First-principles data

Q: What does PET-OMat-S (machine-learned potential) give for silver copper indium sulfide (Ag2CuInS4) in Aem2, #39?
A: The incompressibility is 61 GPa.

Q: What does rev-vdW-DF2 give for Sb4S3 in R-3m?
A: The ΔE_f is -0.2 eV per atom.

Q: What does rev-vdW-DF2 give for Ge4Sb2S7 in R-3m, #166 (-1% [1-100] uniaxial strain)?
A: The m_e* is 0.22 m_0.

Q: What does SevenNet-0 (machine-learned potential) give for TiTa5NiPt in Pmm2?
A: The average volume per atom is 17 A^3/atom.

Q: What does DFT-HSE06 give for cobalt titanium sulfide (CoTi2S4) in C2/m, #12?
A: The DOS within ~0.2 eV of E_F is 0.435 states/eV per atom.

Task: estimate the DFT-r2SCAN result for tantalum oxide (Ta2O5) in Cmmm, #65 (applied [001]–[100] shear of +3.6%).
Answer: strain energy 3.765 meV/atom and shear stress τ 2.434 GPa

As measured, CaC2 (C11, I4/mmm) has a formation enthalpy of -0.207 eV/atom (298 K).
Task: estimate the DFT-r2SCAN result for CaC2 in P-1 (started as P-1 (form 1)) (remark: doubtful: it includes the strain energy of another functional's geometry).
Answer: ΔE_f -0.2 eV per atom

Task: estimate the vdW-DF-C09 result for Rh3IrAl4 intermetallic in P4/mmm, #123 (under 5 GPa pressure).
Answer: average volume per atom 13 A^3/atom

Task: estimate the DFT-r2SCAN result for WTa3Si2C6 in P3m1, #156.
Answer: calculated VBM–CBM gap 0.0 eV

Task: estimate the DFT-r2SCAN result for TiZnCu intermetallic in P6/mmm, #191.
Answer: D_calc 7.063 g/cc, mean NN distance 2.481 Å, unit-cell edge length a 4.261 Å, unit-cell edge length c 10.58 Å and mean bond length between the Zn site and its 11 nearest neighbours 2.716 Å

Task: estimate the r²SCAN-L result for 6R-TaS2 in R3m.
Answer: DOS within ~0.2 eV of E_F 0.601 states/eV per atom

Task: estimate the DFT-PBEsol result for Ag2UO4 in I4/mmm.
Answer: incompressibility 112 GPa

Q: What does DFT (LDA) give for HfFe5 intermetallic in F-43m, #216 (+2% (001) biaxial strain)?
A: The average volume per atom is 12 A^3/atom.

Measurements on BiNiO3 (triclinic distorted perovskite, P-1) find a band gap of 1.1 eV (powder, soft X-ray emission and absorption).
Task: estimate the SCAN result for bismuth nickel oxide (BiNiO3) in Pm-3m, #221.
Answer: calculated VBM–CBM gap 0.0 eV

Task: estimate the r²SCAN+D3(BJ) result for cadmium tin oxide (CdSnO2) in Imma, #74.
Answer: ΔE_f -1.2 eV per atom

Task: estimate the DD-PBE0 result for Se2S in P21 (-3.6% biaxial strain in the (001) plane).
Answer: calculated VBM–CBM gap 2.3 eV

Q: What does PET-OMat-S (machine-learned potential) give for Pt4Cs2SeS5 in Cm, #8 (remark: without LO-TO splitting)?
A: The highest phonon wavenumber at q = 0 (without LO–TO splitting) is 338 cm⁻¹.

Task: estimate the DFT-r2SCAN result for magnesium vanadium oxide (MgV2O4) in I41/amd, #141 (under 2.5 GPa pressure).
Answer: dilatation ΔV/V -1.298 %

Q: What does MS-B86bl give for ordered Ta0.5Nb0.5N in P-3m1, #164 (+1.5% (11-20) biaxial strain)?
A: The DOS within ~0.2 eV of E_F is 0.230 states/eV per atom, the strain energy is 9.004 meV/atom and the direction-averaged in-plane stress σ_ip (positive for tension) is 9.451 GPa.

Task: estimate the rev-vdW-DF2 result for N in P63/mmc, #194 (remark: doubtful: two programs disagree under rev-vdW-DF2).
Answer: average volume per atom 22 A^3/atom

As measured, Y2O3 (Ia-3) has a highest zone-centre phonon of 592 cm⁻¹ (powder, Raman).
Task: estimate the DFT-r2SCAN result for yttrium oxide (Y2O3) in Pbca, #61 (remark: without LO-TO splitting).
Answer: highest phonon wavenumber at q = 0 (without LO–TO splitting) 606 cm⁻¹

Q: What does DFT-HSE06 give for Sn2GeZnO4 in Pm, #6 (remark: doubtful: it includes the strain energy of another functional's geometry)?
A: The ΔE_f is -1.1 eV per atom.

Task: estimate the DFT-r2SCAN result for barium platinum bismuth oxide (BaPtBiO6) in P-31m, #162.
Answer: ΔE_f -1.3 eV per atom

Q: What does DFT-r2SCAN give for Bi2InS4I in C2/m (+3% biaxial strain in the (001) plane)?
A: The strain energy is 11.58 meV/atom and the direction-averaged in-plane stress σ_ip (positive for tension) is 2.196 GPa.

Task: estimate the PET-OMat-S (machine-learned potential) result for Sr2Au4AgSn3 intermetallic in P-4m2, #115 (under biaxial strain of +2% in the (001) plane, other dimensions fixed).
Answer: strain energy 6.766 meV/atom and direction-averaged in-plane stress σ_ip (positive for tension) 2.051 GPa

Q: What does DFT-HSE06 give for cesium palladium fluoride (Cs2PdF6) in Fm-3m, #225 (lattice parameters set to Fr2PdF6 values)?
A: The incompressibility is 11 GPa.

Q: What does DFT-PBEsol give for NiSn intermetallic in C2/m, #12?
A: The DOS within ~0.2 eV of E_F is 0.351 states/eV per atom.

Q: What does DFT-PBEsol give for zirconium vanadium oxide (Zr3VO) in Cmcm, #63 (FM)?
A: The total magnetic moment per atom is 0.3 μB per atom.

Q: What does DFT-PBEsol give for Zr2NbNi4Si4 in Imm2?
A: The average volume per atom is 14 A^3/atom.

Q: What does WC give for strontium ruthenium oxide (SrRuO3) in P63mc, #186 (under 15 GPa pressure)?
A: The DOS within ~0.2 eV of E_F is 0.672 states/eV per atom.

Q: What does TASK give for magnesium vanadium oxide (MgVO3) in Cmcm, #63 (+0.8% (100) biaxial strain)?
A: The total magnetic moment per atom is 0.2 μB per atom.

Q: What does rev-vdW-DF2 give for SrCd2Au2Al2 intermetallic in R-3m, #166?
A: The average volume per atom is 23 A^3/atom.